Calculated properties

## NaTiHg (P21/m)
r2SCAN meta-GGA results
volume: 22.4 Å³ per atom

## Zn3AlAs3 (P2/m)
r2SCAN+rVV10 results
volume: 20.9 Å³ per atom

## Y₂Pt₂Te₅ (C2/m, monoclinic)
r2SCAN+rVV10 results
volume: 27.2 Å³ per atom

## KZn2Po2 (P21/c)
r2SCAN meta-GGA results
volume: 31.6 Å³ per atom

## BiRuTaO7 (P21/c)
r2SCAN+rVV10 results
volume: 12.6 Å³ per atom

## orthorhombic copper niobate
r2SCAN+U results
volume: 11.3 Å³ per atom
observed: volume = 11.26 Å³/atom (diffraction)

## GaSi₅ (P-3m1, trigonal)
r2SCAN meta-GGA results
volume: 20.1 Å³ per atom

## Ca₃RuCu₂ (Pnma, orthorhombic)
r2SCAN meta-GGA results
volume: 23.8 Å³ per atom

## Zn₂OTe (Cm, monoclinic)
r2SCAN+rVV10 results
volume: 21.0 Å³ per atom

## Pt₃CTe (Pc, monoclinic)
r2SCAN+rVV10 results
volume: 17.9 Å³ per atom

## YZr₂Te₃ (Cm, monoclinic)
r2SCAN+rVV10 results
volume: 25.6 Å³ per atom

## Ti2VO6 (P21)
r2SCAN+U results
volume: 10.3 Å³ per atom

## TiCr₂GaC₂ (P6₃/mmc, hexagonal)
r2SCAN meta-GGA results
volume: 11.3 Å³ per atom

## CaPd₅C₃ (P-3, trigonal)
r2SCAN meta-GGA results
volume: 13.7 Å³ per atom

## SrLaAlO₄ (strontium lanthanum aluminate) (I4mm, tetragonal), no spin
r2SCAN meta-GGA results
volume: 12.7 Å³ per atom

## AgInGe₂As₄ (I-4, tetragonal)
r2SCAN+rVV10 results
volume: 24.6 Å³ per atom